HfN6TiZr4 (P4mm) / r2SCAN / calculated electronic band gap: 0.00 eV
Al4AuMg (C2/m) / HSE06 / calculated electronic band gap: 0.00 eV
HfRuFe4 (F-43m) / HSE06 / calculated electronic band gap: 0.00 eV
AuC4CuRb2 (Pmmm), under 0.5 GPa pressure / r2SCAN / calculated electronic band gap: 1.86 eV
Al2GaN3 (Imm2) / HSE06 / calculated electronic band gap: 4.53 eV [lab value: Al2GaN3 (alloy, P63mc): band gap 4.87 eV (film, optical transmittance and reflectance)]
O12WY6 (R-3), [0001] axis strained uniaxially by +2.4% / LDA / calculated electronic band gap: 3.23 eV
SrMgO2 (P4/nmm) / LDA / calculated electronic band gap: 3.20 eV
HfTi3Zr4N2 (Fmmm) / HSE03 / calculated electronic band gap: 0.00 eV
Cd2O6SbY (R3) / r2SCAN / calculated electronic band gap: 2.51 eV
BiSbZr2 (R3m), uniaxial [0001] strain of -2.25%, laterally clamped / HSE06 / calculated electronic band gap: 0.00 eV
BCaRh2Zn2 (P4/mmm) / HISS / calculated electronic band gap: 0.00 eV
BaS5Sr4 (I4/mmm) / revM06 / calculated electronic band gap: 4.69 eV
SeSr2Te (R-3m) / HSE06 / calculated electronic band gap: 2.44 eV
2H-S2W (P63/mmc), [11-20] axis strained uniaxially by +1.5% / HSE06+D3(BJ) / calculated electronic band gap: 1.53 eV [lab value: unstrained S2W (layer-type, P63/mmc): band gap 1.35 eV]
Ti6AgAu (Pm-3) / r2SCAN / calculated electronic band gap: 0.00 eV
B2 CuPd / HSE06 / calculated electronic band gap: 0.00 eV [lab value: band gap 0 eV (metallic, no gap)]